{"compound": "zinc tungstate (ZnWO4)", "space_group": "P2/c", "experiment": "volume 11.03 Å³/atom (diffraction)", "method": "vdW-DF3-opt2", "volume [Å³ per atom]": 11.1}
{"compound": "Tm2S3", "space_group": "Ia-3", "experiment": "a = 12.489 Å (diffraction)", "method": "BEEF-vdW", "lattice constant a [Å]": 12.585}
{"compound": "B2 GdRh", "experiment": "Debye temperature 198 K (CsCl type, polycrystal, calorimetric, heat pulse calorimetry)", "method": "rev-vdW-DF2", "longitudinal speed of sound [km/s]": 3.72, "transverse speed of sound [km/s]": 1.60, "Debye temperature [K]": 198}
{"compound": "half-Heusler titanium cobalt antimonide", "method": "r²SCAN+D4", "volume [Å³ per atom]": 16.6}
{"compound": "NaSc(SeO3)2", "space_group": "Pnma", "method": "PBE+D3", "formation energy [eV per atom]": -1.77}
{"compound": "FeCr2O4", "space_group": "Fd-3m", "experiment": "bulk modulus 203.3 GPa (chromite, spinel, single crystal, 298 K, adiabatic)", "method": "r²SCAN0", "bulk modulus [GPa]": 208}
{"compound": "ilmenite-type nickel titanate", "experiment": "highest zone-centre phonon 705 cm⁻¹ (powder, Raman spectroscopy)", "method": "vdW-DF2", "remark": "without LO-TO splitting", "highest zone-center phonon frequency [cm⁻¹]": 638}
{"compound": "D019 YAl3", "space_group": "P63/mmc", "method": "r²SCAN+rVV10", "cohesive energy [eV per atom]": 4.37}
{"compound": "Ba4B11O20F", "space_group": "Cmc2_1", "method": "optB88-vdW", "formation energy [eV per atom]": -2.91}
{"compound": "AlB2-type vanadium diboride", "space_group": "P6/mmm", "experiment": "volume 7.93 Å³/atom (295 K, diffraction)", "method": "r²SCAN+D3", "volume [Å³ per atom]": 7.6}
{"compound": "cubic perovskite cesium tin chloride", "system": "structure relaxed with r2SCAN+rVV10", "experiment": "band gap 2.83 eV (cubic perovskite, powder, 300 K, UV-visible diffuse reflectance)", "method": "CAM-B3LYP", "calculated band gap [eV]": 3.62}
{"compound": "Zn2In2S5", "space_group": "R3m", "experiment": "band gap 2.62 eV (IIIa, 300 K, direct, E perpendicular to c, reflection)", "method": "PBE0", "calculated least direct gap [eV]": 1.42}
{"compound": "indium (In)", "space_group": "I4/mmm", "experiment": "volume 25.49 Å³/atom (diffraction)", "method": "rVV10", "volume [Å³ per atom]": 28.3}
{"compound": "rocksalt rubidium hydride", "experiment": "formation enthalpy -12 kcal/mol, or -0.26 eV/atom (rock-salt, 298 K)", "method": "MS2", "formation energy [eV per atom]": -0.25}
{"compound": "InBr", "space_group": "Cmcm", "experiment": "electronic permittivity 6.5", "method": "HSE06+D3", "electronic permittivity": 7.31}
{"compound": "tetragonal SrC2", "space_group": "I4/mmm", "experiment": "volume 19.09 Å³/atom (diffraction)", "method": "B3LYP", "volume [Å³ per atom]": 19.7}
{"compound": "terbium phosphate (TbPO4)", "space_group": "I4_1/amd", "method": "PBE0", "isotropic shear modulus [GPa]": 63.6, "isotropic Young's modulus [GPa]": 167, "isotropic Poisson's ratio": 0.311, "elastic constant C11 [GPa]": 271, "elastic constant C12 [GPa]": 28.8, "elastic constant C13 [GPa]": 99.1}
{"compound": "rocksalt lithium bromide", "space_group": "Fm-3m", "experiment": "C44 19.1 GPa (rock salt, single crystal)", "method": "optB86b-vdW", "elastic constant C33 [GPa]": 51.3, "elastic constant C44 [GPa]": 20.5, "elastic constant C66 [GPa]": 20.5}
{"compound": "Tl-2212 (Tl-2212)", "method": "HSEsol", "formation energy [eV per atom]": -1.60}
{"compound": "1T-titanium diselenide", "experiment": "a = 3.53 Å (hexagonal)", "method": "PBE+D3", "lattice constant a [Å]": 3.481, "lattice constant c [Å]": 5.870}
{"compound": "phenacite (beryllium silicate)", "experiment": "C33 391 GPa (phenacite, single crystal, 298 K), C44 91.4 GPa (phenacite, single crystal, 298 K)", "method": "r²SCAN+D4", "elastic constant C33 [GPa]": 409, "elastic constant C44 [GPa]": 92.2, "elastic constant C66 [GPa]": 97.1}
{"compound": "AuCd-type MoPt", "method": "revPBE", "volume [Å³ per atom]": 15.5}
{"compound": "grossular (Ca3Al2Si3O12)", "experiment": "longitudinal speed of sound 9.331 km/s (295 K, Voigt-Reuss-Hill average of measured elastic constants), transverse speed of sound 5.498 km/s (295 K, Voigt-Reuss-Hill average of measured elastic constants), Debye temperature 824 K (grossular garnet, 300 K)", "method": "LDA", "longitudinal speed of sound [km/s]": 9.29, "transverse speed of sound [km/s]": 5.39, "Debye temperature [K]": 826}
{"compound": "La2O2(SO4)", "space_group": "C2/c", "experiment": "band gap 5.3 eV (monoclinic)", "method": "rev-vdW-DF2", "calculated band gap [eV]": 4.67}